Calculated properties

orthorhombic PbNa2PBr [Cmmm, No. 65] | LDA | volume per atom 26.9 Å³ per atom
orthorhombic Mo2BiTlO6 [Pmm2, No. 25], +3% biaxial strain parallel to (100) | r2SCAN+rVV10 | volume per atom 13.5 Å³ per atom
tetragonal ordered Mg0.8Zn0.2O [I4/m, No. 87], +1% biaxial strain parallel to (001) | PET-OMAD-S (machine-learned potential) | volume per atom 9.6 Å³ per atom
tetragonal ordered Hf0.25Zr0.5Ti0.25S2 [I-42m, No. 121] | PBE | volume per atom 20.5 Å³ per atom
Al4Se3S [P3m1] | PET-MAD-S 1.6+D3(BJ) (machine-learned potential) | volume per atom 24.1 Å³ per atom
monoclinic ordered Ta1.5Nb1.5CN2 [Cm, No. 8], -1% biaxial strain parallel to (001) | PBEsol | volume per atom 10.5 Å³ per atom
orthorhombic ordered W0.5Mo0.5C [Pmm2, No. 25] | PBEsol | volume per atom 10.3 Å³ per atom
4H-SiC [P63mc, No. 186], P63mc before relaxation | PET-MAD-S 1.6 (machine-learned potential) | volume per atom 10.4 Å³ per atom; vs observed: SiC (R3m): volume = 10.33 Å³/atom (diffraction)
SiGe [Pmma], +2% biaxial strain in the (010) plane | GFN1-xTB (tight binding) | volume per atom 23.7 Å³ per atom
orthorhombic NiHg3F8 [Cmcm, No. 63] | PBE+U | volume per atom 15.8 Å³ per atom
trigonal HfAl2CdO6 [P-3m1, No. 164], +3% biaxial strain parallel to (0001) | PBE | volume per atom 11.9 Å³ per atom
monoclinic B6N5P [Cm, No. 8] | SevenNet-l3i5 (machine-learned potential) | volume per atom 6.7 Å³ per atom
monoclinic ReWS4 [P21/m, No. 11] | LDA | volume per atom 17.0 Å³ per atom
orthorhombic HfSi3O8 [Immm, No. 71] | SevenNet-l3i5 (machine-learned potential) | volume per atom 9.2 Å³ per atom
Ta5VC6 [P-3m1] | PET-OMat-S (machine-learned potential) | volume per atom 10.9 Å³ per atom
antifluorite Rb2Se [Fm-3m], at 2 GPa | LDA | volume per atom 36.0 Å³ per atom; vs observed: Rb2Se (Fm-3m) at ambient pressure: volume = 42.97 Å³/atom (diffraction)
cubic TiCaO3 [Pm-3m, No. 221] | PBEsol | volume per atom 11.3 Å³ per atom; vs observed: TiCaO3 (Pnma): volume = 11.17 Å³/atom (diffraction)
TaW2MoSe8 [P3m1] | PBE+D3(BJ) | volume per atom 20.2 Å³ per atom
hexagonal AgTi3S3 [P63/mmc, No. 194] | LDA | volume per atom 17.7 Å³ per atom
C36 Co2Nb, +2.4% uniaxial strain parallel to [1-100] | r²SCAN | volume per atom 12.5 Å³ per atom; vs observed: unstrained Co2Nb (Fd-3m): volume = 12.95 Å³/atom (diffraction)
monoclinic ordered GeS0.25Se1.75 [C2, No. 5] | SevenNet-l3i5 (machine-learned potential) | volume per atom 29.0 Å³ per atom
hexagonal Al2Co3Ru3 [P-6m2, No. 187] | PBEsol | volume per atom 12.4 Å³ per atom
LaPtInSi2 [Pmm2] | PBE | volume per atom 20.6 Å³ per atom
trigonal ordered In0.5Ga0.5P [P3m1, No. 156] | MACE-MPA-0 (machine-learned potential) | volume per atom 23.8 Å³ per atom